Calculated properties

DD-r²SCANH gives AgCd2GaSe4 (No. 82) a theoretical smallest direct gap of 1.511 eV. As measured, AgCd2GaSe4 (Pmn21) has a band gap of 1.7 eV (293 K, optical absorption edge).

vdW-DF-cx predicts that Cs2ThBr5I (I4mm) (+1.6% uniaxial strain along [100], other dimensions held) has a theoretical smallest direct gap of 3.707 eV.

r2SCAN meta-GGA gives ClF6K (No. 148) (+1.5% [11-20] uniaxial strain) a theoretical smallest direct gap of 3.576 eV.

HSE06 hybrid DFT gives Mg5ZnTe6 (P-31m) a theoretical smallest direct gap of 0.516 eV.

HSE06 hybrid DFT gives Bi2O2Se (I4/mmm) (+1% uniaxial strain along [100]) a theoretical smallest direct gap of 1.992 eV.

HSE06+D3(BJ) gives S5SeSn3 (No. 146) (uniaxially strained by -2.25% along [11-20], zero transverse strain) a theoretical smallest direct gap of 2.117 eV, an energy relative to the unstrained cell of 5.158 meV/atom and a uniaxial stress, positive in tension of -3.374 GPa.

HSE06 hybrid DFT predicts that As2Ga2In3P3 (No. 160) has a theoretical smallest direct gap of 0.753 eV and a hole mass (harmonic mean over directions) of 0.155 m_e.

rVV10 predicts that AsBrTe (No. 156) has a theoretical smallest direct gap of 0.781 eV.

GLLB-SC predicts that GeSi2 (No. 141) has a theoretical smallest direct gap of 0.822 eV.

HSE06 hybrid DFT predicts that AlAu2InS2Se2 (No. 5) (-2% biaxial strain parallel to (010)) has a theoretical smallest direct gap of 2.806 eV.

r²SCANh predicts that HgPb2S6Sn3 (No. 8) has a theoretical smallest direct gap of 1.210 eV.

DSH predicts that Al3GaIn2N6 (No. 157) has a theoretical smallest direct gap of 3.213 eV.